ScCuS2 [P3m1], -0.8% uniaxial strain along [0001] by DFT (PBEsol) (remark: without LO-TO splitting) -> top optical phonon 373 cm⁻¹
Hf3Si3N8 [R3, rhombohedral] by PET-OMat-S (machine-learned potential) (remark: without LO-TO splitting) -> top optical phonon 899 cm⁻¹
Hg4STe3 [P-4m2, tetragonal] by PET-MAD-S 1.6 (machine-learned potential) (remark: without LO-TO splitting) -> top optical phonon 203 cm⁻¹
WZrC2 [R-3m, rhombohedral] by DFT-LDA (remark: without LO-TO splitting) -> top optical phonon 686 cm⁻¹
rock-salt SiC [Fm-3m, cubic] by non-SCC DFTB (tight binding) (remark: without LO-TO splitting) -> top optical phonon 836 cm⁻¹ [experimental value: SiC (3-layer polytype, F-43m): highest zone-centre phonon 795 cm⁻¹ (Raman)]
Cd2ZnS2Se [I-4m2], -1% biaxial strain in the (001) plane by PET-OMat-S (machine-learned potential) (remark: without LO-TO splitting) -> top optical phonon 285 cm⁻¹
ZrHf2C3 [I4/mmm, tetragonal] by DFT (PBEsol) (remark: without LO-TO splitting) -> top optical phonon 614 cm⁻¹
ZrHf2S6 [C2/m, monoclinic], -4.5% biaxial strain in the (001) plane by r²SCAN+D3(BJ)-ATM (remark: without LO-TO splitting) -> top optical phonon 353 cm⁻¹
rock-salt CeO, -1.5% biaxial strain in the (111) plane, other dimensions held by SevenNet-0 (machine-learned potential) (remark: without LO-TO splitting) -> top optical phonon 288 cm⁻¹
AlB3P4 [P-43m], +0.5% uniaxial strain along [111] by DFT (PBEsol) (remark: without LO-TO splitting) -> top optical phonon 697 cm⁻¹
SnGeC14 [P-4m2, tetragonal], +0.5% biaxial strain in the (001) plane by DFT (PBE) (remark: without LO-TO splitting) -> top optical phonon 1179 cm⁻¹
Si2GeSn [P-4m2], -1% biaxial strain in the (001) plane by DFT-LDA (remark: without LO-TO splitting) -> top optical phonon 387 cm⁻¹